Calculated properties

| compound | symmetry | functional | V/N [A^3/atom] | expt. |
|---|---|---|---|---|
| LuAgCd<sub>3</sub>Se<sub>5</sub> | P3m1 | r2SCAN+rVV10 | 27.1 | - |
| CsCu<sub>2</sub>Cl<sub>3</sub> | Cmcm | r2SCAN+rVV10 | 24.4 | volume 26.35 Å³/atom (diffraction) |
| Y<sub>2</sub>Sc<sub>2</sub>Si<sub>2</sub>C | I4/mmm | r²SCAN | 20.6 | - |
| MgAg<sub>3</sub> | Imma | r²SCAN | 17.6 | MgAg3 (Pm-3m): volume 17.34 Å³/atom (diffraction) |
| LiPHF<sub>5</sub> | P-1 | r²SCAN | 10.9 | - |
| ThAl<sub>3</sub> | P6<sub>3</sub>/mmc | r²SCAN | 21.2 | - |
| YHg<sub>2</sub> | P6/mmm | r²SCAN | 23.8 | volume 23.23 Å³/atom (diffraction) |
| Zr<sub>2</sub>Rh | I4/mcm | r2SCAN+rVV10 | 19.7 | - |
| Rh4Cd3Sn | Im-3m | r²SCAN | 16.2 | - |
| sodium hexafluoroaluminate | R3 | r2SCAN+rVV10 | 11.7 | Na3AlF6 (P21/c): volume 11.75 Å³/atom (diffraction) |
| NaThRuH6 | F-43m | GGA-PBEsol | 9.9 | - |
| Rb<sub>2</sub>C<sub>6</sub>H | P-3m1 | r2SCAN+rVV10 | 15.7 | - |
| KScTe<sub>2</sub> | R-3m | GGA-PBEsol | 31.3 | - |
| MgCdSi2Se6 | C2 | r²SCAN | 27.3 | - |
| K<sub>2</sub>SbO<sub>2</sub>(PO<sub>4</sub>) | Cmcm | r²SCAN | 15.8 | K2SbO2(PO4) (Pnma): volume 15.32 Å³/atom (diffraction) |
| ScGe<sub>2</sub>F<sub>7</sub> | Immm | r2SCAN+D4 | 15.6 | - |
| ZrCu<sub>4</sub>Al | F-43m | GGA-PBE | 14.2 | - |
| YPtSi | P-6m2 | r²SCAN | 19.9 | - |
| GaAl2N3 | P3m1 | r²SCAN | 10.7 | - |
| ZrNbSb | P4/nmm | GGA-PBE | 21.2 | - |
| CaWN3 | P1 | GGA-PBEsol | 13.3 | - |
| Mg<sub>2</sub>RuH<sub>6</sub> | Fm-3m | r²SCAN | 8.0 | - |
| SrPt2Ge2 | I4/mmm | r²SCAN | 20.1 | - |
| Mg2IrPt2Zn | P4/mmm | r²SCAN | 14.7 | - |